Q: What does DFT (LDA) give for a neutral palladium interstitial (Pdᵢ) in cubic Pd [No. 225] (27-atom cell, from the pure elements)?
A: The E_f is 7.02 eV.

Task: estimate the DFT (r2SCAN) result for strontium-site lanthanum (La_Sr) in cubic Sr₂TiReO₆ [No. 225] (1 in 8).
Answer: near-Fermi-level density of states (DOS, window half-width ≈ 0.4 eV) 0.162 states/eV per atom, spin polarization ratio near the Fermi energy -7.49 %, total magnetization of the cell 10.7 μB and highest spin magnetic moment among all atomic sites 2.071 μB

Task: estimate the DFT (r2SCAN) result for the (11-20) surface of SnSi5 [P3m1] (7.9 Å film, hydrogen-capped).
Answer: calculated minimum direct band gap 1.399 eV

Q: What does PBE+rVV10L give for a (112̄0)-oriented trigonal PtSTe surface [No. 156] (3.8 Å film)?
A: The E_vac − E_VBM is 4.56 eV.

Task: estimate the PW91 result for Mg3ZnO4 [Pm].
Answer: volume 12.4 Å3/atom

Q: What does PET-MAD-S 1.6 (machine-learned potential) give for monoclinic Sc₅InN₆ [No. 12]?
A: The G_VRH is 144.9 GPa and the Hill Young's modulus EH is 347.2 GPa.

Task: estimate the DFT-PBE result for a (10-10) film of Ru (about 7 Å thick, with Ir for the outermost Ru).
Answer: work function φ 5.32 eV

Task: estimate the DFT-PBE result for monoclinic MgHfTa₂O₈ [No. 3].
Answer: a-axis length 4.806 Å, lattice constant b 5.762 Å and unit cell dimension c 5.131 Å

Task: estimate the DFT-PBEsol result for a (110)-oriented tetragonal Fe₂CoNi surface [No. 123] (4.1 Å film).
Answer: work function φ 4.90 eV

Task: estimate the MACE-MPA-0 (machine-learned potential) result for trigonal K₂TeO₃ [No. 147].
Answer: volume 21.1 Å3/atom
In the lab, K2TeO3 (P-3) shows a volume of 20.11 Å³/atom (diffraction).

Task: estimate the r²SCAN+rVV10 result for an atomically thin sheet of orthorhombic Ti₂N₂ClBr [No. 25] (2 layers) (remark: doubtful).
Answer: E_vac − E_CBM 5.58 eV

Q: What does DFT-PBEsol give for the (11-20) surface of Al3NP2 [P3m1] (7.2 Å film)?
A: The E_vac − E_VBM is 5.55 eV.

Q: What does DFT-PBE give for oxygen-site nitrogen (N_O) (site 1 of 2) in tetragonal LiMnNbO₄ [No. 95] (1 in 16)?
A: The total magnetization of the cell is 19 μB.

Q: What does DFT (r2SCAN) give for a neutral rubidium vacancy (V_Rb) in rock-salt RbBr (32-atom cell)?
A: The highest spin magnetic moment among all atomic sites is 0.089 μB.

Q: What does HSE06@PBE give for a (010)-oriented monoclinic Ca₄PAsI₂ surface [No. 12] (4.4 Å film)?
A: The calculated minimum direct band gap is 2.233 eV.

Task: estimate the DFT-PBEsol result for an atomically thin sheet of TiPtSe₃Te.
Answer: a-axis length 3.615 Å, lattice constant b 6.027 Å and distance between the outermost atomic planes 3.390 Å

Q: What does PET-MAD-S 1.6 (machine-learned potential) give for 3C-GaP?
A: The volume is 20.2 Å3/atom.
In experiments on it, the volume is 20.24 Å³/atom (diffraction).

Task: estimate the PBE+rVV10L result for the (110) surface of BaSrO2 [P4/mmm] (13.6 Å film) (remark: doubtful: it includes the strain energy of another functional's geometry).
Answer: surface formation energy 0.47 J/m2

Q: What does rev-vdW-DF2 give for an atomically thin sheet of orthorhombic GeSe (2 layers) (remark: doubtful)?
A: The cleavage energy Ecl is 0.48 J/m2.

Task: estimate the HSEsol result for a (112̄0)-oriented rhombohedral ordered AlP₀.₅As₀.₅ surface [No. 160] (7.9 Å film).
Answer: calculated band gap Eg 1.86 eV

Task: estimate the DFT-PBEsol result for the (010) surface of HfZrO4 [P21/m] (7.1 Å film).
Answer: E_vac − E_VBM 5.85 eV

Q: What does DFT (LDA) give for the (10-10) surface of AuCuSb2 [P-3m1] (3.7 Å film) (remark: doubtful)?
A: The near-Fermi-level density of states (DOS, window half-width ≈ 0.2 eV) is 0.232 states/eV per atom.

Task: estimate the PBEsol+D3(BJ) result for tetragonal Li₂ClF [No. 123].
Answer: volume 12.2 Å3/atom

Task: estimate the DFT-PBEsol result for a (100)-oriented slab of CoPd (about 8 Å thick ({110} on the underlying cubic axes), with Ir for the outermost Pd).
Answer: total magnetic moment per atom 1.23 μB/atom

Q: What does DFT (LDA) give for the (10-10) surface of ZrSiC2 [P63mc] (11.4 Å film) (remark: doubtful: the gap is so narrow that the bands may be crossed or inverted)?
A: The calculated band gap Eg is 0.11 eV.

Task: estimate the DFT (r2SCAN) result for a neutral fluorine interstitial (Fᵢ) in trigonal SnGe₂ [No. 156] (24-atom cell, Ge-rich).
Answer: E_f -2.05 eV

Task: estimate the DFT-PBEsol result for monoclinic Cd₅Zn₃S₄Se₄ [No. 8].
Answer: formation energy -0.61 eV/atom

Q: What does DFT-PBEsol give for oxygen-site nitrogen (N_O) (next to 1 Ge and 2 Si) in orthorhombic ordered Ge₀.₅Si₀.₅O₂ [No. 65] (under +1% of biaxial strain in the (001) plane ({001} on the underlying tetragonal axes), 12.5% N) (remark: doubtful)?
A: The highest spin magnetic moment among all atomic sites is 0.305 μB.

Task: estimate the vdW-DF-C09 result for rhombohedral Au₂In₃Sn [No. 166] (remark: doubtful: it includes the strain energy of another functional's geometry).
Answer: formation energy -0.13 eV/atom

Task: estimate the DFT-PBEsol result for zinc-blende BSb.
Answer: a-axis length 5.225 Å, density 6.175 g/cm^3, nearest-neighbor distance averaged over all atoms 2.262 Å and average distance from Sb to its 4 nearest neighbors 2.262 Å

Q: What does DFT (LDA) give for the (101̄1) facet of akimotoite (MgSiO₃) (3.9 Å film)?
A: The E_vac − E_VBM is 5.56 eV.

Q: What does DFT (r2SCAN) give for hexagonal Mg₄AsBr₃Cl₂ [No. 189]?
A: The electron band mass is 0.29 m_0.